Calculated properties

| formula | space group | system | lab value | method | remark | result |
|---|---|---|---|---|---|---|
| orthorhombic NbW$_5$ | Cmmm, orthorhombic | under 3 GPa | - | LDA | - | density of states within about 0.2 eV of the Fermi level 0.424 states/eV per atom |
| rhombohedral CuAl$_5$ | R-3c, rhombohedral | - | - | GGA-PBEsol | - | formation energy 0.0 eV per atom |
| orthorhombic BPO$_4$ (boron phosphate) | I222, orthorhombic | - | - | HSE06@PBE | - | computed smallest direct gap 8.280 eV |
| C15 MgCu$_2$ | - | under 15 GPa | - | LAK | - | density of states within about 0.2 eV of the Fermi level 0.403 states/eV per atom |
| trigonal Ga$_3$P$_2$Sb | P3m1, trigonal | with the lattice vectors of In$_3$P$_2$Sb | - | LDA | doubtful: the k-mesh, or the interpolation on it, may be too coarse | transverse speed of sound in a polycrystal 2.444 km/s; elastic Debye temperature 263.1 K |
| monoclinic Ag$_2$In$_2$Sn | Cm, monoclinic | under biaxial strain of +1% in the (100) plane | - | GGA-PBE | - | energy relative to the unstrained cell 0.599 meV/atom; mean in-plane stress, positive in tension 0.320 GPa |
| SnPb3S4 | Pm-3m | - | - | LDA | - | computed band gap 0.0 eV |
| rhombohedral AuCuSn$_2$ | R-3, rhombohedral | under biaxial strain of +2% in the (0001) plane | - | PET-MAD-S 1.6 (machine-learned potential) | - | energy relative to the unstrained cell 7.327 meV/atom; mean in-plane stress, positive in tension 2.762 GPa |
| rock-salt ZrC | Fm-3m | +4.5% uniaxial strain along [001], other dimensions held | - | LDA | - | density of states within about 0.2 eV of the Fermi level 0.153 states/eV per atom; mean Fermi velocity 5.530 10⁵ m/s; energy relative to the unstrained cell 35.74 meV/atom; uniaxial stress, positive in tension 18.84 GPa |
| trigonal B$_3$AsSb$_2$ | P3m1, trigonal | - | - | PET-OMAD-S (machine-learned potential) | - | volume 16 Å³ per atom |
| orthorhombic AlB$_3$N$_4$ | Imm2, orthorhombic | under 2 GPa | - | PBE+D4 | - | mean electron effective mass 0.55 electron masses |
| Pb3NAs | Pnma | - | - | PW91 | - | density of states within about 0.4 eV of the Fermi level 0.366 states/eV per atom |
| tetragonal TiSiN | I4$_1$md, tetragonal | under biaxial strain of -0.8% in the (001) plane | - | MACE-MPA-0 (machine-learned potential) | - | volume 11 Å³ per atom |
| Cu2Cd3Sn3O8 | C2 | - | - | GGA-PBEsol | - | formation energy -1.0 eV per atom |
| ThCr2Si2-type Ni$_2$KSe$_2$ | - | - | volume 20.49 Å³/atom (300 K, diffraction) | GGA-PBE | - | volume 21 Å³ per atom |
| rhombohedral W$_2$MoN$_3$ | R3, rhombohedral | under biaxial strain of -0.8% in the (0001) plane | - | GGA-PBEsol | - | volume 11 Å³ per atom |
| cadmium chromium sulfide thiospinel | - | under biaxial strain of +2.25% in the (001) plane | unstrained CdCr2S4 (normal cubic spinel, Fd-3m): ordered moment 3 μB (single crystal, for Cr, 2 K, SQUID magnetometry) | r²SCAN | - | largest spin moment on one atom 2.814 μB; energy relative to the unstrained cell 5.995 meV/atom; mean in-plane stress, positive in tension 2.175 GPa |
| monoclinic HfZrTi$_2$O$_8$ | P2/m, monoclinic | - | - | GGA-PBE | - | formation energy -3.1 eV per atom |
| CdZnS2 | P3m1 | +1.5% uniaxial strain along [1-100] | - | GGA-PBE | without LO-TO splitting | highest zone-center phonon frequency 308 cm⁻¹ |
| tetragonal CoPtAl$_2$ | P4/mmm, tetragonal | - | - | GGA-PBE | - | volume 13 Å³ per atom |
| Na2VO3 | Cmc21 | - | - | r²SCAN | - | volume 14 Å³ per atom |
| rhombohedral ordered In$_{1.5}$Ga$_{0.5}$O$_3$ | R3, rhombohedral | - | - | GGA-PBE | doubtful | hole mass (harmonic mean over directions) 1.698 m_e |
| tetragonal BiRuO$_3$ | P4mm, tetragonal | - | - | PW91 | doubtful: it includes the strain energy of another functional's geometry | formation energy -0.9 eV per atom |
| GaSe (gallium selenide) | - | sheet, with the lattice vectors of GaTe | - | MS2 | - | ionization potential 5.8 eV |